First-principles data

With MACE-MPA-0 (machine-learned potential), we obtain for orthorhombic LaNiZnSi in Cmmm a volume of 19.1 Å³/atom.
Calculations on orthorhombic VCrAs₂ in Pmc2₁ with DFT-LDA yield a volume of 13.8 Å³/atom.
Calculations on tetragonal Mg₆CdIn in P4/mmm with MACE-MPA-0 (machine-learned potential) yield a volume of 22.4 Å³/atom.
Measurements on BAsO4 (I-4) find a volume of 11.26 Å³/atom (diffraction). With DFT (PBE), we obtain for cristobalite-type boron arsenate in I4̄ a volume of 12.0 Å³/atom.
With PET-MAD-S 1.6 (machine-learned potential), we obtain for tetragonal TiRuNiGa in P4mm a volume of 13.4 Å³/atom.
With DFT (PBEsol), we obtain for CaMgScGe2 in Cmmm a volume of 21.0 Å³/atom.
Calculations on tetragonal ordered Sc₀.₅Al₀.₅N in P4/mmm with DFT (PBE) yield a volume of 10.2 Å³/atom.
With PET-MAD-S 1.6+D3(BJ) (machine-learned potential), we obtain for rhombohedral HfSiC₂ in R3m a volume of 13.0 Å³/atom.